compound & space group & case & method & remark & result & observed \\
\hline
B20 NiSi & P213 & Ir substituting for Ni, 1 in 16 & DFT-r2SCAN & doubtful: the average over energy may be far from the value at the Fermi level itself, and can even change the other way & density of states within about 0.4 eV of the Fermi energy 0.319 states/eV per atom & - \\
ordered Ge0.5Si4.5C2 & Cm & Ga-for-Si substitution (site 4 of 9), 1 in 18 & PET-OMat-S (machine-learned potential) & - & energy of substitution 0.37 eV & - \\
Ge3Bi3SbAs2Se12 & - & free-standing 2D crystal & r²SCAN+rVV10 & doubtful & ionization potential 4.96 eV & - \\
HfSe2 & - & sheet & DFT-PBEsol & - & lattice parameter a 3.616 Å; average nearest-neighbor distance 2.677 Å; out-of-plane distance between the outermost atoms 3.353 Å; average distance between Se and its 3 nearest neighbours 2.677 Å & - \\
Ag (silver) & R-3m & (0001) surface plane, 14.6 Å film & DFT-PBE & - & electron work function 4.41 eV & Ag (Fm-3m): work function = 4.64 eV \\
Ga5AlAs6 & P3m1 & neutral Al vacancy, 48-atom cell & DFT (LDA) & doubtful: the moment doesn't fit the electron count, so bands are partly filled on this k-mesh & total spin magnetic moment of the cell 0.551 μ_B; maximum local spin moment 0.137 μ_B & - \\
LiSbSe2 & Cm & - & DFT-PBE & - & formation enthalpy -0.63 eV atom⁻¹ & - \\
In2GaB3N3P3 & P31m & neutral Ga on the In site, 36-atom cell, from the pure elements & DFT-r2SCAN & doubtful: it includes the strain energy of another functional's geometry & E_form -0.73 eV & - \\
C54 TiGe2 & Fddd & (001) surface, 11.0 Å film & WC & - & electron work function 4.17 eV & - \\
ordered Hg0.5Zn0.5Se & P3m1 & - & DFT-PBEsol & - & volume per atom 25.6 Å³/atom & - \\
Si5C & P-6m2 & neutral Si vacancy (site 1 of 5), 36-atom cell & DFT-PBEsol & - & density of states within about 0.4 eV of the Fermi energy 0.224 states/eV per atom & - \\
ordered Mg0.5Zn0.5O & P4/mmm & Sb-for-Mg substitution, 1 in 8 & DFT-PBEsol & - & energy of substitution 6.79 eV & - \\
TiSiO4 (titanium orthosilicate) & Cmmm & (100) surface plane, 12.6 Å film & PBEsol+U & - & ionization potential 7.71 eV & - \\
CeGa2Al2 & I4/mmm & - & DFT-PBE & - & lattice parameter a 4.198 Å; c-axis lattice parameter 11.32 Å; calculated density 5.551 g/cc; average nearest-neighbor distance 2.696 Å; shortest interatomic distance 2.504 Å & - \\
GeSnSi2O8 & P2/m & - & optB86b-vdW & - & hole effective mass (harmonic mean over directions) 1.334 m_0 & - \\
KCu4Se3 & P4/mmm & neutral N interstitial, 32-atom cell & DFT-r2SCAN & - & greatest distance moved by any host atom 0.844 Å & - \\
(0001) Pt2Ni surface & P-3m1 & 19.4 Å film & DFT (LDA) & - & density of states within about 0.2 eV of the Fermi energy 1.684 states/eV per atom; spin polarization near the Fermi level -44.87 %; maximum local spin moment 0.854 μ_B & - \\
NbWTi2O8 & Cmmm & neutral O vacancy (next to 1 Nb and 2 Ti), 24-atom cell & DFT-PBEsol & - & average outward relaxation of the first-neighbor shell around the defect 0.318 Å; greatest distance moved by any host atom 0.358 Å & - \\
Si9C & Imm2 & - & DFT-PBEsol & - & B0 104 GPa & - \\
CoCu3Al2 & R-3m & - & PET-OMat-S (machine-learned potential) & - & volume per atom 14.9 Å³/atom & - \\
(010) ordered Hf0.5Ti0.5O2 surface & Pc & 14.8 Å film & HSEsol & - & computed band gap Eg 4.58 eV & Hf0.5Ti0.5O2 (orthorhombic, Pbcn): optical gap = 3.42 eV (nanostructure, nanocrystalline sputtered film, allowed indirect transition, optical transmission) \\
La5YO9 & Cm & neutral O vacancy (site 5 of 9), 30-atom cell, from the pure elements & DFT-PBEsol & - & E_form 6.72 eV & - \\
MoSSe & P63mc & free-standing 2D crystal, 3 layers & DFT-r2SCAN & doubtful & ionization potential 3.99 eV & - \\
perovskite sodium antimonate & Pnma & - & DFT-r2SCAN & - & volume per atom 11.3 Å³/atom & volume = 11.21 Å³/atom (diffraction) \\